compound; symmetry; case; functional; remark; volume per atom [A^3/atom]; experiment
Al3 Ga1 N3 P1; Amm2; -; ωB97X; doubtful: the cell isn't fully relaxed; 12.8; -
elemental silicon-III; -; -; PET-MAD-S 1.6 (machine-learned potential); -; 18.4; volume 18.26 Å³/atom (diffraction)
Ag2ZnGeS4; I-42m; -; PBEsol; -; 20.9; -
B3 beryllium selenide; -; biaxially strained by +0.8% in the (110) plane; PET-OMat-S (machine-learned potential); -; 17.6; -
Ti4IrCu3; P4mm; -; r2SCAN-L; -; 14.6; -
ZnGeO3 (zinc metagermanate); R32; -; PET-OMAD-S (machine-learned potential); -; 9.8; -
Li1 Pd1 Sn1 Y1; F-43m; -; r2SCAN; -; 18.9; -
In2 S1 Sn1 Te2; P3m1; -; r2SCAN; -; 28.7; -
Ba2Au4ZnGaIn2; C222; -1% biaxial strain in the (001) plane; BEEF-vdW; -; 26.3; -
Re3 Ti5; P4/mmm; -; PBEsol; -; 15.3; -
CoGe2; P-62m; -; PBEsol; -; 13.8; -
Co2 Pt1 Ti1; Cmmm; -; EAM (force field); doubtful: it relaxed to a cell whose proportions differ from the given one's by over 8%; 13.4; -